Calculated properties

* monoclinic CaPb$_2$SnTe$_4$ (P2/m), -1.2% strain applied along the [001] axis: hybrid DFT (HSE06) calculated band gap 0.87 eV
* cubic AuAl (Pm-3m), lattice parameters set to PdAl values: hybrid DFT (HSE06) density of states within about 0.2 eV of the Fermi level 0.231 states/eV per atom, mean Fermi velocity 12.29 10⁵ m/s
* orthorhombic LiRhF$_4$ (Cmmm), +2.4% strain applied along the [010] axis: DFT (PBEsol) (remark: without LO-TO splitting) highest zone-center phonon frequency 561 cm⁻¹
* orthorhombic Y$_2$ZnIn (Amm2): DFT (PBEsol) formation energy -0.41 eV per atom
* BeHg4STe4 (Imm2): DFT (r2SCAN) density 7.355 g/cm³, mean distance to the nearest neighbour 2.673 Å, lattice constant a 4.357 Å, lattice constant b 4.415 Å, lattice constant c 31.78 Å, mean distance from the Be site to its 4 nearest neighbours 2.437 Å
* triclinic Pd$_3$Pt$_5$In$_4$ (P-1): vdW-DF-cx (remark: doubtful: it includes the strain energy of another functional's geometry) formation energy -0.45 eV per atom
* rock-salt NbC (Fm-3m), under +3.6% shear between [110] and [001]: hybrid DFT (HSE06) calculated band gap 0.00 eV [lab value: unstrained NbC (Fm-3m): band gap 0 eV (a metal, no gap)]
* tetragonal GaAl$_4$As$_4$Sb (I-4m2): PET-MAD-S 1.6 (machine-learned potential) elastic constant C44 48.73 GPa, Poisson's ratio (Hill average) 0.256, Vickers hardness (empirical estimate) 5.577 GPa, longitudinal speed of sound in a polycrystal 5.226 km/s, transverse speed of sound in a polycrystal 2.995 km/s, elastic Debye temperature 342.6 K
* rhombohedral Y$_2$IrNi$_3$ (R-3m): SOGGA11 volume 16.8 Å³ per atom
* Ba2LaO6Ru (R-3): SevenNet-0 (machine-learned potential) (remark: not the ground state; without LO-TO splitting) highest zone-center phonon frequency 698 cm⁻¹
* RbAcSe2 (P63/mmc), on the lattice of RbAcTe2: DFT (LDA) calculated smallest direct gap 1.931 eV
* tetragonal ZrZnAl$_2$ (P4/mmm): hybrid DFT (HSE06) (remark: doubtful: it includes the strain energy of another functional's geometry) formation energy -0.53 eV per atom
* tetragonal CuZn$_2$Al (I-4m2): hybrid DFT (HSE06) formation energy -0.02 eV per atom
* tetragonal In$_2$SbSe (P4/mmm): HISS volume 26.0 Å³ per atom
* monoclinic ZrSnS$_2$Se$_2$ (Pm): rVV10 calculated band gap 0.00 eV
* orthorhombic KNa$_5$H$_4$F$_2$ (Cmmm): vdW-DF-cx formation energy -1.15 eV per atom
* h-BN: GW (G0W0 from HSE06) calculated band gap 6.41 eV [lab value: band gap 6.4 eV (hexagonal, approximate)]
* TiAl2 (Cmmm), -2% biaxial strain in the (100) plane: PBEsol+DMFT calculated band gap 0.00 eV
* Hf3ZrPd2 (P4mm): mBEEF density of states within about 0.2 eV of the Fermi level 0.637 states/eV per atom
* monoclinic ZnGa$_2$SeS$_3$ (Cm): DFT (r2SCAN) calculated smallest direct gap 2.115 eV
* monoclinic In$_2$BiSbTe$_4$ (P2/m): DFT (PBEsol) volume 31.5 Å³ per atom
* rhombohedral LiYSe$_2$ (R-3m): DSH calculated smallest direct gap 3.920 eV
* monoclinic CsTlTeSe$_4$ (Cm): DFT (PBEsol) calculated smallest direct gap 0.731 eV
* hexagonal ScBr$_2$I (P6$_3$/mmc), lattice parameters set to TlBr$_2$I values: DFT (r2SCAN) (remark: doubtful: the gap is so narrow that the bands may be crossed or inverted) calculated smallest direct gap 0.057 eV